Calculated properties

## monoclinic MnNp₂I₈ (C2/m, No. 12)
r2SCAN+U+rVV10 results
computed band gap: 1.5 eV

## cubic VCrMnGa (F4̄3m, No. 216)
r2SCAN results
computed band gap: 0.0 eV

## Li6FeV(CO3)2(PO4)2 (Pm)
HSE06 results
computed band gap: 3.4 eV

## orthorhombic Dy₄O₄Se₃ (Amm2, No. 38)
HSE06 results
remark: 4f levels left out
computed band gap: 2.0 eV
measured: Dy4O4Se3 (Cmcm): band gap 1.32 eV (powder, diffuse reflectance)

## SrTaRuAs2 (I-4m2)
r2SCAN results
computed band gap: 0.0 eV

## monoclinic C₁₁H₇Cl₂NS (P2₁, No. 4)
HSE06 results
computed band gap: 4.3 eV

## Sr2Ti2Sb2OF2 (I4/mmm)
HSE06 results
computed band gap: 0.0 eV

## trigonal Li₆HfZr₂N₆ (P3̄1m, No. 162)
HSE06 results
computed band gap: 2.8 eV

## γ-Li₃PO₄
HSE06 results
computed band gap: 7.9 eV
measured: optical gap 8.37 eV (single crystal, 78 K, optical absorption edge at K = 100 cm-1)

## orthorhombic Pb₃RuO₇ (Cmmm, No. 65)
HSE06 results
computed band gap: 0.0 eV

## cubic Mn₄P₆N₁₂S (I4̄3m, No. 217)
HSE06 results
computed band gap: 5.0 eV

## ilmenite-type NaMnCl₃
HSE06 results
computed band gap: 5.4 eV